Simulation summary

At the rVV10 level, fluorite CdF2 shows a calculated smallest direct band-gap energy Eg,dir of 3.23 eV. Measurements on CdF2 (Fm-3m) find a smallest direct gap of 8.7 eV. At the PBE+D3 level, hexagonal YAlO3 shows a calculated smallest direct band-gap energy Eg,dir of 4.01 eV. At the PBE0 level, sodium oxide (Na2O2) in P-62m shows a calculated smallest direct band-gap energy Eg,dir of 5.21 eV. According to HSEsol, Hg3AsS4Cl in P6_3mc has a calculated smallest direct band-gap energy Eg,dir of 2.75 eV. At the B3LYP level, CuCd(SeO3)2 in P2_1/c (on the r2SCAN structure) shows a calculated smallest direct band-gap energy Eg,dir of 3.96 eV. At the CAM-B3LYP level, monoclinic ZnAs2 (on the r2SCAN structure) shows a calculated smallest direct band-gap energy Eg,dir of 3.29 eV. Experimentally, it has a band gap of 1.05 eV (monoclinic, exciton optical spectroscopy). According to HSE06, tetragonal TlSe has a calculated smallest direct band-gap energy Eg,dir of 1.31 eV. As measured, it has a smallest direct gap of 1.05 eV (along c, polarised optical measurement). According to HSE06, tetragonal TlInSe2 in I4/mcm (on the r2SCAN+rVV10 structure) has a calculated smallest direct band-gap energy Eg,dir of 1.10 eV. Experiment gives it a smallest direct gap of 1.36 eV (TlSe type, single crystal, forbidden direct transition fit, optical absorption).